scheelite-type LuVO4: theory against experiment

Highest zone-center phonon (calculated without LO-TO splitting): calculated: r2SCAN+D3(BJ)-ATM 846.8 cm⁻¹; SevenNet-l3i5 (machine-learned potential) 801.6 cm⁻¹; DFT (PBEsol) 827 cm⁻¹; r2SCAN meta-GGA 843 cm⁻¹; HSE12s 901.6 cm⁻¹; PET-OMAD-S (machine-learned potential) 779.3 cm⁻¹; HSE06 hybrid DFT 874.1 cm⁻¹ | expt.: 830 cm⁻¹ (Raman)